PBEsol+D3(BJ) run on InGa3AlAs5 (space group Imm2), Si substituting for As (site 5 of 5), 20% Si finished: theoretical widest gap near the Fermi level = 0.532 eV, theoretical gap between filled and empty levels = 0.000 eV
HSE06@PBE run on monoclinic sodium orthoantimonate (Na₃SbO₄) (space group P2/c, no. 13), N atom occupying an O lattice site (N_O) (5-fold site), 6.25% N finished: theoretical widest gap near the Fermi level = 2.466 eV, theoretical gap between filled and empty levels = 2.466 eV, net spin moment of the cell = 1 μB, largest spin moment on one atom = 0.291 μB
r²SCAN run on willemite-II silicon nitride (space group I4̄3d, no. 220), Al atom occupying a Si lattice site (Al_Si), 1 in 12 finished: theoretical widest gap near the Fermi level = 4.461 eV, theoretical gap between filled and empty levels = 0.000 eV; vs observed: undoped Si3N4 (amorphous): band gap 5.0 eV (stoichiometric)
HSE run on orthorhombic FeCoF₄ (space group Cmmm, no. 65) finished: theoretical widest gap near the Fermi level = 3.053 eV, theoretical gap between filled and empty levels = 3.053 eV, largest spin moment on one atom = 3.731 μB
GGA-PBEsol run on YNbO4 (space group P2/c), Ca substituting for Y, 1 in 4 finished: theoretical widest gap near the Fermi level = 3.514 eV, theoretical gap between filled and empty levels = 0.000 eV; vs observed: undoped YNbO4 (monoclinic fergusonite, C2/c): band gap 4.55 eV (powder, UV-vis diffuse reflectance)
PBE0@PBE run on alpha-sodium aluminate (space group R3̄m, no. 166), neutral interstitial H atom (Hᵢ), 52-atom cell finished: theoretical widest gap near the Fermi level = 3.967 eV, theoretical gap between filled and empty levels = 3.967 eV, net spin moment of the cell = 1 μB, largest spin moment on one atom = 0.222 μB
GGA-PBE run on cassiterite (tin dioxide) finished: theoretical widest gap near the Fermi level = 0.975 eV, theoretical gap between filled and empty levels = 0.975 eV; vs observed: band gap 3.6 eV (n-type)
r²SCAN run on trigonal GaAl₅N₆ (space group P3m1, no. 156) finished: theoretical widest gap near the Fermi level = 3.440 eV, theoretical gap between filled and empty levels = 3.440 eV
HSE run on GeSi9 (space group R3m), Ga substituting for Ge, 1 in 4 (remark: doubtful) finished: theoretical widest gap near the Fermi level = 0.744 eV, net spin moment of the cell = 0.000 μB, largest spin moment on one atom = 0.000 μB
LDA (VWN) run on beta-GaS (space group P63/mmc), Hg substituting for Ga, 25% Hg (remark: doubtful) finished: theoretical widest gap near the Fermi level = 0.846 eV; vs observed: undoped GaS (P63/mmc): band gap 2.5 eV
HSEsol run on rhombohedral ScInAl₂O₆ (space group R3, no. 146), neutral In antisite on the Sc site (In_Sc), 40-atom cell finished: theoretical widest gap near the Fermi level = 5.064 eV, theoretical gap between filled and empty levels = 5.064 eV
GGA-PBEsol run on tetragonal germanium dioxide (GeO₂) (space group I4₁/amd, no. 141), N atom occupying an O lattice site (N_O), 1 in 20 finished: theoretical widest gap near the Fermi level = 1.104 eV, theoretical gap between filled and empty levels = 1.104 eV; vs observed: undoped GeO2 (rutile, P42/mnm): band gap 4.68 eV
HSE06@PBE run on lithium fluoride (LiF) finished: theoretical widest gap near the Fermi level = 11.54 eV, theoretical gap between filled and empty levels = 11.54 eV; vs observed: band gap 13.6 eV (NaCl structure)
TPSS run on rhombohedral ordered Ge₁.₅Si₁.₅N₄ (space group R3̄m, no. 166) finished: theoretical widest gap near the Fermi level = 1.829 eV, theoretical gap between filled and empty levels = 1.829 eV
GGA-PBEsol run on trigonal Ga₄Al₂P₃As₃ (space group P3m1, no. 156) finished: theoretical widest gap near the Fermi level = 0.758 eV, theoretical gap between filled and empty levels = 0.758 eV
mBJ run on alpha-cristobalite SiO2 (space group P41212), neutral O interstitial, 24-atom cell finished: theoretical widest gap near the Fermi level = 7.268 eV, theoretical gap between filled and empty levels = 7.268 eV; vs observed: undoped SiO2 (quartz, P3121): band gap 9.0 eV (approximate)
PBE+D3(BJ) run on kochkarite (PbBi₄Te₇) (space group P3̄m1, no. 164), neutral Pb antisite on the Bi site (Pb_Bi) (site 1 of 2), 36-atom cell finished: theoretical widest gap near the Fermi level = 0.333 eV, theoretical gap between filled and empty levels = 0.000 eV; vs observed: undoped PbBi4Te7 (P-3m1): band gap 0.2 eV
PBE0 run on cubic Ba₂SnTiO₆ (space group Fm3̄m, no. 225), Fe atom occupying a Ti lattice site (Fe_Ti), 1 in 4 finished: theoretical widest gap near the Fermi level = 3.023 eV, theoretical gap between filled and empty levels = 0.000 eV, net spin moment of the cell = 4 μB, largest spin moment on one atom = 3.691 μB
GGA-PBEsol run on Y2ScInN4 (space group R3m), neutral Sc-on-Y antisite (site 2 of 2), 32-atom cell finished: theoretical widest gap near the Fermi level = 0.761 eV, theoretical gap between filled and empty levels = 0.761 eV
HSE run on rhombohedral ScInGa₂O₆ (space group R3, no. 146) finished: theoretical widest gap near the Fermi level = 4.160 eV, theoretical gap between filled and empty levels = 4.160 eV
HSE run on hexagonal thallium(I) arsenate (Tl₃AsO₄) (space group P6₃, no. 173) finished: theoretical widest gap near the Fermi level = 3.570 eV, theoretical gap between filled and empty levels = 3.570 eV
LAK run on Li2ZrTeO6 (space group R3), Pb substituting for Li (site 2 of 2), 25% Pb finished: theoretical widest gap near the Fermi level = 1.492 eV, theoretical gap between filled and empty levels = 0.300 eV; vs observed: undoped Li2ZrTeO6 (R3): band gap 4.06 eV
r²SCAN run on orthorhombic ordered Ge₀.₂₅Si₀.₇₅ (space group Fmm2, no. 42), As atom occupying a Ge lattice site (As_Ge), 1 in 8 finished: theoretical widest gap near the Fermi level = 0.243 eV, theoretical gap between filled and empty levels = 0.000 eV
GFN1-xTB (tight binding) run on monoclinic tungsten sulfoselenide (WSeS) (space group C2/m, no. 12), neutral S antisite on the Se site (S_Se) (site 1 of 2), 24-atom cell finished: theoretical widest gap near the Fermi level = 1.602 eV, theoretical gap between filled and empty levels = 1.602 eV; vs observed: WSeS (P3m1): optical gap 1.9 eV (film, 1 layer, 0 K, photoluminescence)
DFT-LDA run on monoclinic ordered Ge₀.₂₅Si₀.₇₅O₂ (space group C2/m, no. 12), neutral missing O atom (V_O) (site 3 of 3), 36-atom cell finished: theoretical widest gap near the Fermi level = 3.036 eV, theoretical gap between filled and empty levels = 3.036 eV
GGA-PBE run on tetragonal Cu₂InAlSe₄ (space group I4̄, no. 82), neutral missing Cu atom (V_Cu) (site 2 of 2), 32-atom cell finished: theoretical widest gap near the Fermi level = 0.462 eV, theoretical gap between filled and empty levels = 0.000 eV
HSE run on tetragonal Ti₂Pt₂SiGe (space group P4̄m2, no. 115) finished: theoretical widest gap near the Fermi level = 1.741 eV, theoretical gap between filled and empty levels = 1.741 eV
GGA-PBE run on cubic Hf₃GeO₈ (space group P4̄3m, no. 215), Zr atom occupying a Hf lattice site (Zr_Hf), 1 in 6 finished: theoretical widest gap near the Fermi level = 3.993 eV, theoretical gap between filled and empty levels = 3.993 eV
HSEsol run on BiSbTe₃, sheet finished: theoretical widest gap near the Fermi level = 1.119 eV, theoretical gap between filled and empty levels = 1.119 eV
r²SCAN+rVV10 run on monoclinic CdMnSe₂ (space group Cm, no. 8) finished: theoretical widest gap near the Fermi level = 1.419 eV, theoretical gap between filled and empty levels = 1.419 eV
HSE run on SiGe (space group Pm), neutral Si-on-Ge antisite (site 1 of 4), 32-atom cell finished: theoretical widest gap near the Fermi level = 0.969 eV, theoretical gap between filled and empty levels = 0.969 eV; vs observed: Si0.5Ge0.5 (alloy, amorphous): optical gap 1.43 eV (film, hydrogenated a-Si,Ge:H, about 50 at.% Ge, magnetron sputtered, Tauc plot)
GGA-PBE run on triclinic NbVO₅ (space group P1, no. 1), Ta atom occupying a Nb lattice site (Ta_Nb), 1 in 4 finished: theoretical widest gap near the Fermi level = 1.698 eV, theoretical gap between filled and empty levels = 1.698 eV